DFT results

According to DFT (r2SCAN), a random alloy of Ta0.5Nb0.5Si2 (space group P6222) has a ΔE_f of -0.50 eV/atom.
According to r²SCAN+rVV10, Cd3SnBr8 (space group R-3m) has a ΔE_f of -0.97 eV/atom.
According to r²SCAN+U, a statistically disordered mixed crystal of V1.5Ti2.5O7 (space group P1) has a ΔE_f of -3.01 eV/atom.
At the r²SCAN+rVV10 level, LiInP2Se6 (space group C2) shows a ΔE_f of -0.53 eV/atom.
At the r²SCAN+rVV10 level, BaSr2Pt (space group Cmcm) shows a ΔE_f of -0.50 eV/atom.
According to r²SCAN+rVV10, WMoS4 (space group P-6m2) has a ΔE_f of -0.95 eV/atom.
According to r²SCAN+rVV10, CsHg2PuBr8 (space group P-1) has a ΔE_f of -1.22 eV/atom.
At the DFT (r2SCAN) level, Ti2Ag (space group I4/mmm) shows a ΔE_f of -0.04 eV/atom. Measurements on Ti2Ag (I4/mmm) find a formation enthalpy of -6.901 kJ/mol (powder, direct synthesis calorimetry).
According to DFT (r2SCAN), a statistically disordered mixed crystal of Ca0.75Y0.25PtGe2 (space group Immm) has a ΔE_f of -0.83 eV/atom.
According to r²SCAN+rVV10, MgSnAsP (space group I212121) has a ΔE_f of -0.40 eV/atom.
According to DFT (r2SCAN), a statistically disordered mixed crystal of TiHfCu (space group I4/mmm) has a ΔE_f of -0.11 eV/atom.
At the r²SCAN+rVV10 level, Ag2SnTeS2 (space group Imm2) shows a ΔE_f of -0.23 eV/atom.
According to r²SCAN+U, a statistically disordered mixed crystal of Sn0.062Ni0.938O (space group Fm-3m) has a ΔE_f of -1.15 eV/atom.
According to DFT (r2SCAN), a statistically disordered mixed crystal of Ti3Al0.5Ga0.5 (space group P63/mmc) has a ΔE_f of -0.32 eV/atom.
According to r²SCAN+U, a statistically disordered mixed crystal of CaZr0.125V0.875O3 (space group Pnma) has a ΔE_f of -3.02 eV/atom.
According to r²SCAN+rVV10, rock-salt BaS (space group Fm-3m) has a ΔE_f of -2.45 eV/atom. When BaS (Fm-3m) is measured, the formation enthalpy is -111.2 kcal/mol (291 K).